{"formula": "silver perrhenate (AgReO₄)", "sg": "I4₁/a", "experimental value": "volume 14.18 Å³/atom (297 K, diffraction)", "xc": "r²SCAN", "volume [Å³ per atom]": 14}
{"formula": "Y6Mg3O2N2Se6F2", "sg": "P-1", "xc": "r2SCAN+rVV10", "volume [Å³ per atom]": 18}
{"formula": "PdPtBi₂", "sg": "Cmcm", "xc": "r²SCAN", "volume [Å³ per atom]": 22}
{"formula": "NiScTe₂", "sg": "Pmna", "xc": "r²SCAN", "volume [Å³ per atom]": 26}
{"formula": "Ho₃Cu₃AlSi₂", "sg": "Cmc2₁", "xc": "r²SCAN", "volume [Å³ per atom]": 18}
{"formula": "Ba₂₄N₈BrF₂₃", "sg": "P1", "xc": "r2SCANh", "volume [Å³ per atom]": 23}
{"formula": "copper(I) phosphate (Cu₃PO₄)", "sg": "Pmn2₁", "xc": "r2SCAN+U+rVV10", "volume [Å³ per atom]": 11}
{"formula": "ZnNiF₆", "sg": "R3̄", "xc": "r2SCAN+rVV10", "volume [Å³ per atom]": 11}
{"formula": "TaNi2Te3", "sg": "P21/m", "xc": "r2SCAN+rVV10", "volume [Å³ per atom]": 23}
{"formula": "NiCo₂AsTe₂", "sg": "Cmcm", "xc": "r²SCAN", "volume [Å³ per atom]": 19}
{"formula": "Ag₃NbSe₂S₂", "sg": "F4̄3m", "xc": "HSE06", "volume [Å³ per atom]": 30}
{"formula": "CsLa₃TeSe₂", "sg": "P4/nmm", "xc": "r2SCAN+rVV10", "volume [Å³ per atom]": 38}
{"formula": "In7AsP6", "sg": "I-4m2", "xc": "r2SCAN+rVV10", "volume [Å³ per atom]": 26}
{"formula": "Ra₄Te₃", "sg": "R3̄m", "xc": "r²SCAN", "volume [Å³ per atom]": 54}
{"formula": "K₉Sb₃H₅F", "sg": "P4mm", "xc": "r2SCAN+rVV10", "volume [Å³ per atom]": 26}
{"formula": "PdAu₁₇Al₃₆", "sg": "P4/mmm", "xc": "r²SCAN", "volume [Å³ per atom]": 18}
{"formula": "Y₇Ir₁₆O₄₅(BO₃)", "sg": "P31m", "xc": "r²SCAN", "volume [Å³ per atom]": 12}
{"formula": "RhIrPt", "sg": "P3̄m1", "xc": "r²SCAN", "volume [Å³ per atom]": 14}
{"formula": "Pa₂ZrN₃", "sg": "P3̄m1", "xc": "r²SCAN", "volume [Å³ per atom]": 14}
{"formula": "β-germanium nitride", "sg": "P6₃/m", "xc": "r²SCAN", "volume [Å³ per atom]": 12}
{"formula": "PdPt₃Sc₄O₁₄", "sg": "R3̄m", "xc": "r²SCAN", "volume [Å³ per atom]": 11}
{"formula": "SmPt₃Ge", "sg": "P4mm", "xc": "r²SCAN", "volume [Å³ per atom]": 19}
{"formula": "Zr7TiNi7As8H", "sg": "Pm", "xc": "r²SCAN", "volume [Å³ per atom]": 15}
{"formula": "LiRh₄In₅", "sg": "Cmmm", "xc": "r2SCAN+rVV10", "volume [Å³ per atom]": 16}
{"formula": "tin diselenide (SnSe₂)", "sg": "P6₃mc", "experimental value": "SnSe2 (P-3m1): volume 25.74 Å³/atom (diffraction)", "xc": "r2SCAN+rVV10", "volume [Å³ per atom]": 26}
{"formula": "lithium aluminum telluride (LiAlTe₂)", "sg": "Pna2₁", "xc": "r2SCAN+rVV10", "volume [Å³ per atom]": 30}
{"formula": "BiTi6S13Br", "sg": "R3", "xc": "HSE06+D3", "volume [Å³ per atom]": 21}
{"formula": "ZnO2", "sg": "Pa-3", "xc": "HSE06", "volume [Å³ per atom]": 10}
{"formula": "Ir2B", "sg": "P21/m", "xc": "r²SCAN", "volume [Å³ per atom]": 12}
{"formula": "TcSi₂₂O₄₄(SO₄)", "sg": "C2", "xc": "r²SCAN", "volume [Å³ per atom]": 13}
{"formula": "Cr₄C₃", "sg": "C2/m", "xc": "PBEsol", "volume [Å³ per atom]": 9}
{"formula": "SrO", "sg": "P63/mmc", "experimental value": "SrO (Fm-3m): volume 17.19 Å³/atom (298 K, diffraction)", "xc": "HSE06", "volume [Å³ per atom]": 17}